Q: What does r2SCAN+rVV10 give for RuCoAl2 (Fm-3m, no. 225)?
A: The atomic volume is 12.3 A^3/atom.

Q: What does DFT (r2SCAN) give for Zr3GeO8 (P-43m, no. 215)?
A: The atomic volume is 10.8 A^3/atom.
When Zr3GeO8 (I-42m) is measured, the volume is 10.91 Å³/atom (diffraction).